crystal  symmetry  case  theory  remark  result  expt.
InAgNiMg  F-43m, #216  -  MACE-MPA-0 (machine-learned potential)  -  ΔHf -0.1 eV per atom  -
Au3Ca2  P-3m1, #164  -  PBEsol  -  bulk modulus B0 53 GPa  -
Ag2La4O  I4/mmm, #139  -  MACE-MPA-0 (machine-learned potential)  -  wavenumber of the lowest-lying optical phonon at the Brillouin zone centre (negative if imaginary) 39.30 cm⁻¹  -
AlGaNP  P2221, #17  -  MGGAC  -  calculated smallest direct gap 0.290 eV  -
SnLiRbCl6  P312, #149  -  PET-OMat-S (machine-learned potential)  -  stiffness matrix element C44 5.99 GPa; Voigt-Reuss-Hill Poisson ratio ν_VRH 0.297; polycrystalline longitudinal sound velocity 2.919 km/s; polycrystalline transverse sound velocity 1.569 km/s; elastic Debye temperature θD 165.6 K  -
SnC  P3m1, #156  -  r2SCAN  doubtful  ε(0) 13  -
AlCuIrNb  F-43m, #216  -  optB88-vdW  -  atomic volume 15 Å^3/atom  -
Bi2SnTe4  R-3m, #166  -  r²SCAN+rVV10  -  D_calc 7.293 g/cm³; mean nearest-neighbor separation 3.099 Å; a-axis lattice constant 4.416 Å; c-axis length 42.35 Å; avg. NN distance at the Bi site (6 neighbors) 3.167 Å  density = 7.49 g/cm³ (trigonal, calculated from lattice parameters), a = 4.404 Å (trigonal)
Ga2Al2BP5  R3m  -  r2SCAN  -  wavenumber of the lowest-lying optical phonon at the Brillouin zone centre (negative if imaginary) 62.44 cm⁻¹; mean κ_lat (T = 300 K) 17.17 W/mK; κL perpendicular to c at 300 K 18.51 W/mK; average lattice thermal conductivity of the isotopically pure crystal at 300 K 17.41 W/mK  -
Ni2W  Cmcm, #63  -  HSE06  -  atomic volume 12 Å^3/atom  -
WSrO4  P2/c, #13  -  PBEsol  -  ΔHf -2.7 eV per atom  WSrO4 (I41/a): formation enthalpy = -1639 kJ/mol (298 K, Barin's thermochemical tables)
PbSn2SiO8  Imm2, #44  -  GW (G₀W₀@r²SCAN)  -  calculated smallest direct gap 1.986 eV  -
CdMgRb2F6  Fm-3m, #225  -  PBEsol  -  ΔHf -2.9 eV per atom  -
GaZr6Si  Pm-3, #200  -  HISS  -  calculated bandgap 0.0 eV  -
Hg4Cd2STe5  P3m1, #156  +0.5% [1-100] uniaxial strain  PBE0  -  calculated smallest direct gap 0.500 eV  -
NiScLiSi  F-43m, #216  -  rVV10  -  atomic volume 13 Å^3/atom  -
Sn2AuAg  P4/mmm, #123  -  LDA  -  density of states within about 0.2 eV of the Fermi energy 0.436 states/eV per atom; isotropic shear modulus μ (Hill approximation) 4.17 GPa; Young's modulus E in the Hill approximation 12.34 GPa; stiffness matrix element C11 91.98 GPa; stiffness matrix element C12 89.54 GPa; stiffness matrix element C13 89.93 GPa  -
elpasolite LuNaCs2Br6  -  -  N12  -  bulk modulus B0 15 GPa  -
LiNi5  P4/mmm, #123  -  PET-OMat-S (machine-learned potential)  -  wavenumber of the lowest-lying optical phonon at the Brillouin zone centre (negative if imaginary) 86.27 cm⁻¹  -
Li2SiSe3  Cc, #9  -  r2SCAN  -  ΔHf -1.0 eV per atom  -
SnSc2Se5  P-1, #2  -  r²SCAN+D3(BJ)  without LO-TO splitting  highest optical phonon frequency at Γ 263 cm⁻¹  -
Pd2TiHf3  P4mm, #99  -  MACE-MPA-0 (machine-learned potential)  -  stiffness matrix element C44 69.91 GPa; Voigt-Reuss-Hill Poisson ratio ν_VRH 0.339; polycrystalline longitudinal sound velocity 4.211 km/s; polycrystalline transverse sound velocity 2.080 km/s; elastic Debye temperature θD 262.0 K  -
TaYBa2O6  I4/m, #87  -  GW (G₀W₀@HSE06)  -  calculated smallest direct gap 5.653 eV  TaYBa2O6 (Fm-3m): band gap = 4.6 eV (powder, diffuse reflectance)
Sn2Rh  Fm-3m, #225  biaxially strained by -2% in the (001) plane  HSE06  -  density of states within about 0.2 eV of the Fermi energy 0.297 states/eV per atom; Fermi velocity averaged over the Fermi surface 10.00 10⁵ m/s; strain energy 9.428 meV/atom; average in-plane stress (tensile positive) -3.367 GPa  -